First-principles data

## FeCoF<sub>6</sub> (R-3)
DFT-r2SCAN results
maximum local spin moment: 4.080 μB

## BaCrS<sub>2</sub> (P4/nmm), ↑↑ spin arrangement
mBEEF results
maximum local spin moment: 3.706 μB

## NaPuCO5 (P63/mmc), (11-20)-plane biaxial strain: +1.2%
PBE0 results
maximum local spin moment: 2.432 μB

## KTlMnSnI<sub>6</sub> (R3), using the TlAgMnSnI<sub>6</sub> cell parameters
DFT (LDA) results
maximum local spin moment: 4.359 μB

## Sc<sub>3</sub>FeO<sub>6</sub> (R-3)
DFT-HSE06 results
remark: not the ground state
maximum local spin moment: 4.228 μB

## Sr<sub>2</sub>NiTaO<sub>6</sub> (Fm-3m), (001)-layered antiferromagnetic order
DFT-HSE06 results
maximum local spin moment: 1.229 μB

## caesium hexafluoromanganate(IV) (Cs<sub>2</sub>MnF<sub>6</sub>) (P-3m1), under biaxial strain of -2% in the (0001) plane
DFT (LDA) results
maximum local spin moment: 2.628 μB
strain energy: 3.285 meV per atom
mean biaxial stress (tension positive): -1.426 GPa

## Ti5Co4Al (P4/mmm), -2% biaxial strain in the (110) plane
DFT-PBEsol results
maximum local spin moment: 0.577 μB
mean biaxial stress (tension positive): -4.809 GPa

## Cs2NaMnH6 (P-3m1), +3% biaxial strain in the (0001) plane
v2-sregTM results
maximum local spin moment: 1.997 μB

## InCrFCl2 (P4/mmm), spins 120° spiral
DFT-PBEsol results
maximum local spin moment: 3.610 μB
E − E(FM start): 1.350 meV per Cr atom

## UWB<sub>4</sub> (Cmmm)
DFT-r2SCAN results
remark: doubtful
maximum local spin moment: 1.744 μB

## TlMnBr<sub>3</sub> (Pm-3m)
SCAN results
maximum local spin moment: 4.433 μB

## RbMgCrCl6 (P312), spins alternating (0001) planes
DFT-HSE06 results
maximum local spin moment: 2.961 μB

## CuB2GeO6 (R-3), on the lattice of CdB2GeO6
DFT-HSE06 results
maximum local spin moment: 0.839 μB

## CrTiSiC<sub>3</sub> (P3m1)
LAK results
maximum local spin moment: 2.303 μB

## Na<sub>2</sub>PdNiO<sub>4</sub> (P2/m), uud spin arrangement
DFT-HSE06 results
maximum local spin moment: 1.692 μB

## Mn<sub>3</sub>Fe<sub>4</sub>HgO<sub>12</sub> (C2/m)
DFT-r2SCAN results
maximum local spin moment: 3.980 μB

## Ba2FeTaO6 (P4/mmm), -1.6% biaxial strain in the (001) plane
HSE12s results
remark: not the ground state
maximum local spin moment: 4.339 μB

## CaCoF<sub>6</sub> (R-3m), using the BaCoF<sub>6</sub> cell parameters
LDA+U results
maximum local spin moment: 3.484 μB

## CoIr<sub>5</sub>Si<sub>3</sub> (I-4m2)
rev-vdW-DF2 results
remark: doubtful
maximum local spin moment: 0.000 μB

## gadolinium titanate (Gd<sub>2</sub>Ti<sub>2</sub>O<sub>7</sub>) (C2/m)
PBEsol+SOC results
maximum local spin moment: 6.734 μB
max. abs. orbital moment on a single atom: 0.015 μB
experiment: Gd2Ti2O7 (pyrochlore, Fd-3m): ordered moment 1.9 μB (for Gd, 0.25 K, less ordered Gd sublattice (1/4 of sites), 4-k model, neutron diffraction)

## Gd3AsO7 (C2221)
DFT-HSE06 results
maximum local spin moment: 6.841 μB

## Ba<sub>3</sub>ZrTiRuO<sub>9</sub> (Amm2)
HISS results
maximum local spin moment: 1.387 μB

## CdFeC<sub>2</sub>O<sub>6</sub> (R-3), (10-10)-layered antiferromagnetic order
DFT-PBEsol results
maximum local spin moment: 3.437 μB

## Ru<sub>2</sub>Ir<sub>9</sub>Co (P4/mmm), (100) in-plane biaxial strain of +1%, no out-of-plane cell relaxation
DFT-PBEsol results
remark: doubtful
maximum local spin moment: 0.759 μB

## Hg<sub>2</sub>Mn<sub>6</sub>S<sub>7</sub>Se (P3m1)
DFT-r2SCAN results
remark: not the ground state
maximum local spin moment: 4.480 μB

## Cs<sub>2</sub>RbCoO<sub>6</sub> (Fm-3m)
r2SCAN+SOC results
maximum local spin moment: 1.592 μB
max. abs. orbital moment on a single atom: 0.011 μB

## CaFeTeO<sub>6</sub> (P312), uud spin arrangement
DFT-PBEsol results
maximum local spin moment: 1.683 μB

## La<sub>2</sub>NiO<sub>4</sub> (I4/mmm)
DFT-r2SCAN results
maximum local spin moment: 1.533 μB
experiment: La2NiO4 (phase not stated): ordered moment 1.68 μB (for Ni, neutron diffraction)

## CrPSiO (Pmc2<sub>1</sub>), 90° spiral spin structure
DFT-HSE06 results
maximum local spin moment: 3.982 μB

## sodium manganese(III) oxide (NaMnO<sub>2</sub>) (P-1), using the AgMnO<sub>2</sub> cell parameters
PBE0 results
maximum local spin moment: 3.714 μB
experiment: unstrained NaMnO2 (P-1): ordered moment 2.92 μB (for Mn, neutron powder diffraction)

## K<sub>2</sub>NiCl<sub>5</sub> (I4mm), using the Rb<sub>2</sub>NiCl<sub>5</sub> cell parameters
DFT (LDA) results
maximum local spin moment: 0.602 μB